First-principles data

Formula  Symmetry  System  measured  Method  Result
Re₄As₆S₃  R3m  Nb atom occupying a Re lattice site (next to 3 As, 3 Re and 3 S), site fraction 1/8  -  DFT-LDA  density of states within about 0.4 eV of the Fermi level 0.280 states/eV per atom
ordered InP₀.₈As₀.₂  Imm2  -  -  DFT (PBE)  formation energy -0.2 eV per atom
Al₃Sb₂P(100) slab  I-4m2  10.6 Å thin film  -  RPBE  ionization potential 4.8 eV
1T-SnSe₂  P-3m1  free-standing 2D crystal, layer count 4  -  PET-OMat-S+D3(BJ) (machine-learned potential)  cleavage energy 0.4 J/m²
ordered Sn₀.₃₇₅Si₀.₁₂₅Ge₀.₅  P-43m  P atom occupying a Ge lattice site, dopant: P, 12.5%  -  DFT (PBE)  lattice constant a 6.051 Å; mean distance from the doped site to its 4 nearest neighbours 2.617 Å; change in volume per atom -0.117 %
infinite-layer CaCuO₂  -  -  a = 3.85, c = 3.16 Å (tetragonal)  DFT (PBEsol)  lattice constant a 3.821 Å; lattice constant c 3.142 Å
NbWMo  P3m1  (11-20) surface, 6.7 Å film  -  DFT (PBEsol)  surface energy 3.2 J/m²
Co2GeSi  P21  (001) surface, 13.5 Å film  -  DFT (PBE)  work function 4.4 eV
Mg-Al compound MgAl₂  P-3m1  -  -  DFT (PBEsol)  calculated band gap 0.0 eV
PtPdSe₂S₂(001) slab  P2₁/c  11.3 Å thin film  -  DFT (PBE)  electron affinity 4.6 eV
ordered NbS₁.₅Se₀.₅  P3m1  neutral vacant S site (site 4 of 6), 36-atom supercell  -  PBE+D3(BJ)  mean outward shift of the defect site's first shell of neighbours 0.202 Å; largest shift of a host atom 0.559 Å
alpha-quartz SiO2  P3121  -  volume 12.58 Å³/atom (diffraction)  MACE-MPA-0 (machine-learned potential)  volume 13 Å³ per atom